First-principles data

Al2ScRuO6 (R3) / SevenNet-0 (machine-learned potential) / E_form -2.52 eV/atom
CuAu-ordered Ga2PAs / DFT-PBE / calculated minimum direct energy gap 0.816 eV; vs measured: GaP0.5As0.5 (alloy, F-43m): smallest direct gap = 2.04 eV (polycrystal, 1e+17 carriers per cm³, 300 K, electroreflectance)
Zn4Te3S (Cm) / Stillinger-Weber (force field) / volume per atom 26.1 Å³/atom
RuTiBa2O6 (P4/mmm) / DFT-PBEsol / E_form -2.56 eV/atom
Au3Mg (Pm-3m) / DFT (LDA) (remark: doubtful) / ⟨v_F⟩ 10.18 10⁵ m/s
CuAu-ordered InGaSb2 (P-4m2) / DFT-PBEsol / volume per atom 31.4 Å³/atom
MoSeTe (P3m1), (0001) plane strained biaxially by -0.75% / PBE+D3(BJ) / strain energy per atom 1.579 meV atom⁻¹ / average in-plane stress (σ_xx + σ_yy)/2 (tensile > 0) -1.454 GPa
y-Y2Si2O7 / SevenNet-0 (machine-learned potential) / E_form -3.26 eV/atom
Cd6S5Se (P-3m1) / PET-OMAD-S (machine-learned potential) / volume per atom 20.2 Å³/atom
RuZrN2 (R-3m), (0001) plane strained biaxially by -1% / DFT-PBE / volume per atom 10.6 Å³/atom
ZnCdS2 (P3m1), (0001) plane strained biaxially by +2.4% / hybrid DFT (HSE06) / calculated minimum direct energy gap 2.431 eV
NiAs-type TiS / DFT-PBEsol / volume per atom 14.3 Å³/atom; vs measured: volume = 15.18 Å³/atom (diffraction)
LiInS (P4/mmm) / DFT-PBEsol / mean density of states in a window of roughly ±0.2 eV centred on E_F 0.310 states/eV per atom
Pd / DFT (LDA) / volume per atom 14.2 Å³/atom; vs measured: volume = 14.71 Å³/atom (diffraction)
SrLi4Se2Br2 (P4/mmm) / SevenNet-0+D3(BJ) (machine-learned potential) / E_form -1.56 eV/atom
HfZrNbN3 (Imm2), +0.75% biaxial strain in the (100) plane / SevenNet-0 (machine-learned potential) / strain energy per atom 1.487 meV atom⁻¹ / average in-plane stress (σ_xx + σ_yy)/2 (tensile > 0) 2.701 GPa